Task: estimate the SevenNet-l3i5 (machine-learned potential) result for AlCoNbNi (P4_2/mmc).
Answer: mean atomic volume 13.4 Å³/atom

Q: What does MACE-MPA-0 (machine-learned potential) give for K2SrO2 (P-3m1)?
A: The E_f is -1.73 eV/atom.

Task: estimate the DFT-LDA result for stannite-type Cu2GeMnSe4.
Answer: electronic density of states near the Fermi level (within about 0.2 eV) 0.167 states/eV per atom, spin polarization near the Fermi level 10.43 % and maximum atom-resolved spin moment 4.052 μ_B

Q: What does rVV10 give for C4Br6 (C2/m)?
A: The E_f is 0.20 eV/atom.

Q: What does Stillinger-Weber (force field) give for Hg3Te7Zn4 (R3m) ((0001) plane strained biaxially by -1.5%)?
A: The total energy per atom referenced to zero strain is 3.641 meV atom⁻¹ and the mean in-plane stress σ∥ (positive = tensile) is -1.241 GPa.

Q: What does HSE give for Al4InPt5 (P4/mmm)?
A: The lowest Γ-point phonon frequency excluding acoustic modes (imaginary reported as negative) is 18.58 cm^-1.

Task: estimate the DFT-LDA result for Fe3Pt (P4/mmm).
Answer: net magnetic moment μ 2.13 μB per atom
When Fe3Pt (Cu3Au (L1_2) type, ordered, Pm-3m) is measured, the saturation moment per atom is 2.2 μB (extrapolated to 0 K, magnetization).

Task: estimate the HSEsol result for C7H8O2Te (P-1) (ε_[010] = +1.5%, uniaxial).
Answer: computed minimum direct energy gap 2.989 eV

Task: estimate the SevenNet-l3i5 (machine-learned potential) result for H5Rb2Ti (P4/mmm).
Answer: lowest Γ-point phonon frequency excluding acoustic modes (imaginary reported as negative) -362.5 cm^-1

Task: estimate the r²SCAN+D3(BJ) result for C2H6Cd (P2_1/c) (under an applied pressure of 1 GPa) (remark: doubtful).
Answer: hole eff. mass (directional harmonic avg.) 2.337 m_e

Task: estimate the DFT-LDA result for AsHgKLi (R3m).
Answer: E_f -0.36 eV/atom

Task: estimate the GGA-PBEsol result for AlIn6Sb7 (R3m) (ε_[0001] = -1%, uniaxial).
Answer: total energy per atom referenced to zero strain 0.755 meV atom⁻¹ and longitudinal stress in uniaxial tension (+) or compression (−) -0.698 GPa

Task: estimate the r²SCAN result for YAgSe2 (C2/m) (-3% biaxial strain in the (100) plane).
Answer: distance from Ag to its farthest first-shell neighbor 2.962 Å and relative change in the (100) interplanar spacing 2.346 %

Q: What does r²SCAN give for Fe3Zn (R-3m)?
A: The electronic density of states near the Fermi level (within about 0.2 eV) is 0.744 states/eV per atom, the average band velocity magnitude at EF is 3.129 10⁵ m/s, the spin polarization near the Fermi level is -59.74 % and the maximum atom-resolved spin moment is 2.588 μ_B.

Task: estimate the r²SCAN result for Ti3Al2Cu (P-3m1).
Answer: density ρ 4.665 g/cm3, mean distance to the closest neighbouring atom 2.697 Å, lattice constant a 4.439 Å, length of lattice vector c 5.446 Å and ⟨d⟩ from the Al site to its 11 NNs 2.837 Å

Task: estimate the MACE-MPA-0 (machine-learned potential) result for Ag9NiTa2 (I4/mmm) (I4/mmm ordered phase, 67% dissimilar pairs).
Answer: E_f 0.46 eV/atom

Q: What does r²SCAN give for kesterite CZTSe (I-4) (ε_[100] = -2%, uniaxial) (remark: doubtful: the gap is so narrow that the bands may be crossed or inverted)?
A: The computed energy band gap is 0.08 eV.
When unstrained Cu2ZnSnSe4 (I-4) is measured, the band gap is 1.0 eV.

Task: estimate the DFT-LDA result for CsRbNaYCl6 (F-43m) (-0.8% biaxial strain in the (001) plane).
Answer: electron effective mass m* 0.83 m_e

Task: estimate the HSE result for Cd3Cr (Pm-3m) (remark: not the ground state; doubtful: it includes the strain energy of another functional's geometry).
Answer: E_f 0.04 eV/atom

Q: What does GGA-PBEsol give for Al2InN4Y (P3m1)?
A: The elastic stiffness constant C44 is -1.75 GPa.

Q: What does HSE12s give for IrF4 (iridium tetrafluoride) (Fdd2) (under an applied pressure of 2.5 GPa)?
A: The maximum atom-resolved spin moment is 0.773 μ_B.

Q: What does MACE-MPA-0 (machine-learned potential) give for Ag7In (Fmmm)?
A: The bulk elastic modulus is 75 GPa.

Task: estimate the GGA-PBEsol result for TiCo6Al6 (Immm) (+2% biaxial strain in the (001) plane).
Answer: distance from Ti to its farthest first-shell neighbor 3.157 Å and relative change in the (001) interplanar spacing -1.474 %

Q: What does WC give for F6GeTe (R-3)?
A: The computed energy band gap is 1.42 eV.